We ran PBEsol on a neutral interstitial carbon atom (C_{i}) in Na2Au (I4/mcm) (24-atom cell, Na-rich) (remark: doubtful) and found that its defect formation energy is 3.43 eV. When a sheet of rhombohedral BiI3 (R-3) (2 layers) is calculated with HSE06, the calculated band-gap energy is 3.14 eV. Experiment gives BiI3 (6-layer polytype, R-3) a band gap of 2.8 eV (film, 1 layer, scanning tunnelling spectroscopy). When the (110) surface of L10 PtFe (P4/mmm) (7.6 Å film) is calculated with PBEsol, the N(E) within ~0.2 eV of EF is 1.120 states/eV per atom, the spin polarization near EF is -52.43 % and the largest local spin magnetic moment μ_spin is 3.047 Bohr magnetons. When a neutral missing tin atom (VSn) (next to 6 Se) in ordered SnS0.5Se0.5 (R-3m) (32-atom cell) is calculated with PBEsol, the calculated occupied-unoccupied gap is 0.000 eV. We ran LDA on a (001) film of Cr (about 10 Å thick, with Mn for the outermost Cr) (remark: doubtful) and found that its N(E) within ~0.2 eV of EF is 0.790 states/eV per atom, its spin polarization near EF is -2.40 % and its largest local spin magnetic moment μ_spin is 3.054 Bohr magnetons. When NaO3Cl (P21/m) is calculated with PBEsol, the cell volume per atom is 13.9 Å^3/atom. In the lab, NaO3Cl (P21/c) shows a volume of 14.67 Å³/atom (diffraction). We ran MACE-MPA-0 (machine-learned potential) on the (110) surface of aluminum antimonide (AlSb) (F-43m) (17.5 Å film) and found that its γ_surf is 0.53 J/m². When Ti2N2O (Cc) is calculated with PBE (remark: doubtful), the hole effective mass (harmonic mean over directions) is 1.219 mₑ. When CsRbAgInCl6 (F-43m) is calculated with PBE, the enthalpy of formation is -1.40 eV atom⁻¹. When antimony substituting for sulfur (SbS) (next to 3 Mo) in WMoS2Te2 (P3m1) (12.5% Sb) is calculated with r2SCAN+rVV10, the calculated largest Eg near the Fermi energy is 0.357 eV and the calculated occupied-unoccupied gap is 0.000 eV. We ran LDA on germanium substituting for silicon (GeSi) in NaAlSi (P4/nmm) (1 in 8) and found that its N(E) within ~0.4 eV of EF is 0.147 states/eV per atom. When the (110) surface of chalcopyrite AGSe (6.3 Å film) is calculated with vdW-DF2 (remark: doubtful: it includes the strain energy of another functional's geometry), the γ_surf is 0.34 J/m². When gallium substituting for silicon (GaSi) in TaIrSi (Pnma) (12.5% Ga) is calculated with r²SCAN, the N(E) within ~0.4 eV of EF is 0.311 states/eV per atom. When a 2D sheet of BiSbSTe2 (R3m) (1 layer) is calculated with PBE+D3(BJ), the avg. NN distance rNN is 2.925 Å, the z_max − z_min of the atomic positions is 7.258 Å and the lattice constant a is 4.166 Å. When chalcopyrite zinc tin phosphide is calculated with PBE, the cell volume per atom is 23.7 Å^3/atom. We ran PBEsol on the (10-10) surface of C14 ZrMn2 (P63/mmc) (8.4 Å film) and found that its calculated band-gap energy is 0.00 eV. When a (010)-oriented film of CoFe (about 10 Å thick ({110} on the underlying cubic axes), with Mn for the outermost Fe) is calculated with PBE, the N(E) within ~0.2 eV of EF is 0.922 states/eV per atom, the spin polarization near EF is -48.44 % and the largest local spin magnetic moment μ_spin is 3.263 Bohr magnetons. When the (010) surface of ordered PtGe0.5Si0.5 (Pmc2_1) (12.0 Å film) is calculated with PBE (remark: doubtful: it includes the strain energy of another functional's geometry), the γ_surf is 1.66 J/m². When Al2PAs (P3m1) is calculated with revPBE+D3, the calculated largest Eg near the Fermi energy is 1.797 eV and the calculated occupied-unoccupied gap is 1.797 eV. When the (0001) surface of β-Si3N4 (P63/m) (4.4 Å film) is calculated with r2SCAN+D3(BJ), the VBM depth below vacuum is 6.03 eV. When arsenic substituting for selenium (AsSe) (site 1 of 2) in Mo2SSe2Te (P3m1) (1 in 8) is calculated with PBE+D3(BJ), the energy of substitution is 1.30 eV. We ran r²SCAN on chlorine substituting for sulfur (ClS) (next to 2 Zn) in MgCd2ZnS2O2 (Amm2) (1 in 8) (remark: doubtful: it includes the strain energy of another functional's geometry) and found that its energy of substitution is 0.53 eV. We ran optB88-vdW on HfTiSe2Te2 (P2/m) and found that its N(E) within ~0.4 eV of EF is 0.304 states/eV per atom. When neutral antisite indium on the aluminum sublattice (InAl) in ordered Al0.75In0.25P (P-43m) (32-atom cell) is calculated with PBEsol, the average outward displacement of the defect's nearest neighbors is 0.139 Å and the maximum change in position of a host atom is 0.140 Å.